Simulation summary

compound, space group, method, remark, ΔH_f [eV per atom], experiment
rhombohedral Ga2YLaO6, No. 155, rSCAN, -, -3.0, -
δ-lithium aluminate, -, r²SCAN, -, -3.0, LiAlO2 (phase not stated): formation enthalpy -1188.7 kJ/mol (298 K)
monoclinic SnGe8C, No. 8, HSE06, -, 0.3, -
monoclinic As2S2O, No. 5, PBEsol+D3(BJ), doubtful: it includes the strain energy of another functional's geometry, -0.4, -
TaRu2, I41/amd, r²SCAN, -, -0.3, -
Ag2HgGeTe2S2, C2, LDA, doubtful: it includes the strain energy of another functional's geometry, -0.1, -
orthorhombic Ru2Co3Mn, No. 38, GGA-PBEsol, -, 0.1, -
orthorhombic aluminum tetraoxycarbide (Al4CO4), No. 36, MACE-MPA-0+D3(BJ) (machine-learned potential), -, -2.4, "formation enthalpy -2303 kJ/mol (powder, 298.15 K, vapour pressure measurements)"
La3GeN, P4/mbm, r²SCAN, -, -1.0, -
tetragonal MoW5Nb4, No. 123, SevenNet-l3i5 (machine-learned potential), -, -0.1, -
monoclinic SnGe3SSe3, No. 6, SevenNet-l3i5 (machine-learned potential), -, -0.3, -
hexagonal Bi2GaHf6, No. 189, GGA-PBEsol, -, -0.3, -
monoclinic Ta3YN6, No. 11, GGA-PBEsol, -, -1.3, -
monoclinic Ge2SnTe4, No. 12, SevenNet-0 (machine-learned potential), -, -0.1, -
AuCuF6, P21/c, r²SCAN, -, -1.3, -
monoclinic HgSn2PbTe4, No. 10, SevenNet-l3i5 (machine-learned potential), -, -0.3, -
SnHfSi2O7, C2, LDA, doubtful: it includes the strain energy of another functional's geometry, -3.0, -
tetragonal RuNiCaGe2, No. 119, r2SCAN+rVV10, -, -0.6, -
hexagonal AlCu2Ti, No. 194, LDA, doubtful: it includes the strain energy of another functional's geometry, -0.3, -
hexagonal Zn3Se2Te, No. 186, GGA-PBEsol, -, -0.5, -
BaCaAu2, P4/mmm, SOGGA, doubtful: it includes the strain energy of another functional's geometry, -0.6, -
triclinic Al2Ga2Te5Se, No. 1, GGA-PBEsol, -, -0.4, -
monoclinic Ta2Hf3S2Se8, No. 8, r2SCAN+D3(BJ), -, -1.3, -
BaPb3Ti2Nb2O12, I4mm, MACE-MPA-0 (machine-learned potential), -, -2.5, -
monoclinic Sc2LuRb3Po6, No. 12, r²SCAN, -, -1.2, -
tetragonal AgSr2SbO6, No. 87, r²SCAN, -, -1.9, -
orthorhombic TiZr2HfS8, No. 21, rMS-RPBEl, -, -1.3, -
NiNbO4, I41md, r²SCAN, -, -2.1, -
Pt2NiZn, I4/mmm, GGA-PBEsol, -, -0.3, -
rhombohedral ZnSnSbBi, No. 160, r2SCAN+SOC, doubtful: it includes the strain energy of another functional's geometry, 0.0, -
Al2SiO5, Pnnm, r2SCAN+rVV10, -, -3.2, "formation enthalpy -2591.9 kJ/mol (andalusite, 298 K, calorimetry)"
tetragonal Pt2NbMg, No. 123, r²SCAN, -, -0.8, -